First-principles data

niobium diselenide [Cm] / r2SCAN+D3(BJ) / cell volume per atom: 22.0 Å³/atom; vs lab value: NbSe2 (P-6m2): volume 21.56 Å³/atom (diffraction)
ordered In0.75Ga0.25As0.5Sb0.5 [Amm2] / GAM / cell volume per atom: 33.1 Å³/atom
LaPtAlSi2 [I4mm] / PET-OMAD-S (machine-learned potential) / cell volume per atom: 18.5 Å³/atom
ordered Mg0.5Zn0.5S0.25Se0.25Te0.5 [P-4] / MACE-MPA-0+D3(BJ) (machine-learned potential) / cell volume per atom: 26.4 Å³/atom
La7Ac intermetallic [Fm-3m] / DFT-PBEsol / cell volume per atom: 34.8 Å³/atom
Mg6Ni2Ag intermetallic [C2/m] / DFT-r2SCAN / cell volume per atom: 17.1 Å³/atom
Zr2Co intermetallic [I4/mcm] / PET-OMat-S (machine-learned potential) / cell volume per atom: 18.5 Å³/atom; vs lab value: volume 18.62 Å³/atom (diffraction)
ordered Mg0.4Cd0.2Hg0.4Te [C222] / DFT-PBEsol / cell volume per atom: 34.0 Å³/atom